Computed values

compound & space group & case & theory & remark & volume [Å³/atom] & experimental value \\
\hline
trigonal indium gallium arsenide (In3Ga5As8) & #156 & - & PET-MAD-S 1.6 (machine-learned potential) & - & 25 & - \\
rhombohedral cesium gallium niobium bromide (Cs4GaNbBr12) & #166 & +1% [1-100] uniaxial strain & PET-OMAD-S (machine-learned potential) & - & 34 & - \\
hexagonal sodium silver boride (NaAgB2) & #187 & pressure: 6 GPa & PBE+D4 & - & 12 & - \\
monoclinic indium gallium aluminum nitride (In2GaAlN4) & #8 & biaxially strained by +1.6% in the (001) plane & GGA-PBEsol & - & 13 & - \\
monoclinic Cd2O7Sb2 & #12 & - & PET-MAD-S 1.6 (machine-learned potential) & - & 16 & - \\
MnPtTe2 & Pmma & -1% uniaxial strain along [100] & GGA-PBEsol & - & 20 & - \\
kesterite-type Cu2Se4SnZn & - & biaxially strained by +3% in the (100) plane & GGA-PBEsol & - & 23 & unstrained Cu2Se4SnZn (I-42m): volume = 22.93 Å³/atom (diffraction) \\
hexagonal hafnium niobium nitride (HfNbN2) & #187 & +2% [11-20] uniaxial strain & GGA-PBE & - & 11 & - \\
Sr2SnGeF8 & P4mm & - & r2SCAN+rVV10 & - & 15 & - \\
monoclinic AlGaO3 & #12 & biaxially strained by +0.75% in the (001) plane & SevenNet-l3i5 (machine-learned potential) & - & 11 & - \\
ZrHf4N5 & R-3m & - & GGA-PBE & - & 12 & - \\
Hf2CuAl & P3m1 & - & SevenNet-0 (machine-learned potential) & - & 18 & - \\
rhombohedral Cl2Li5N & #166 & +1.5% [1-100] uniaxial strain & r2SCAN+D3(BJ)-ATM & - & 13 & - \\
tetragonal hafnium tantalum niobium nitride (HfTa2Nb2N5) & #107 & biaxially strained by -0.8% in the (001) plane & MACE-MPA-0 (machine-learned potential) & - & 11 & - \\
monoclinic HLaO2 & #11 & biaxially strained by -4.5% in the (001) plane & PET-MAD-S 1.6 (machine-learned potential) & - & 13 & - \\
hexagonal sodium yttrium nickel silicide (NaYNi4Si2) & #187 & - & GGA-PBEsol & - & 16 & - \\
CdSe & Fm-3m & - & r²SCAN & - & 23 & CdSe (P63mc): volume = 28.05 Å³/atom (diffraction) \\
Cd2SSe & P3m1 & - & Stillinger-Weber (force field) & - & 26 & - \\
orthorhombic O4SiW & #65 & - & SevenNet-0 (machine-learned potential) & - & 10 & - \\
Ir2RhNiAl4 & P4mm & - & SevenNet-0 (machine-learned potential) & - & 13 & - \\
CdZnS2 & P3m1 & +2% biaxial strain in the (0001) plane & GGA-PBEsol & - & 22 & - \\
tetragonal strontium zirconium titanium oxide (Sr2ZrTiO6) & #123 & - & r²SCAN & - & 13 & - \\
tetragonal tungsten sulfide (WS3) & #129 & - & GFN1-xTB (tight binding) & doubtful: it relaxed to a cell whose proportions differ from the given one's by over 8% & 27 & - \\
monoclinic GeS2Sn & #8 & biaxially strained by -0.75% in the (001) plane & r²SCAN & doubtful: it relaxed to a cell whose proportions differ from the given one's by over 8% & 23 & - \\
trigonal AsGaInN & #156 & - & GGA-PBEsol & - & 19 & - \\
rhombohedral copper manganese oxide (Cu6MnO8) & #166 & - & GGA-PBE & - & 10 & - \\
monoclinic AlGaHfMoO8 & #8 & biaxially strained by -2.4% in the (010) plane & PET-MAD-S 1.6 (machine-learned potential) & - & 12 & - \\
rhombohedral scandium gallium aluminum oxide (ScGaAl2O6) & #146 & biaxially strained by +3% in the (0001) plane & GGA-PBE & - & 10 & - \\
wurtzite SZn & - & - & Stillinger-Weber (force field) & - & 20 & volume = 19.81 Å³/atom (diffraction) \\
trigonal thallium lithium indium chloride (Tl2LiInCl6) & #164 & pressure: 4 GPa & PET-OMat-S (machine-learned potential) & - & 24 & - \\
monoclinic GePt4Si3 & #4 & - & optB88-vdW & - & 16 & - \\
rhombohedral C4Si & #160 & - & MEAM (force field) & - & 7 & - \\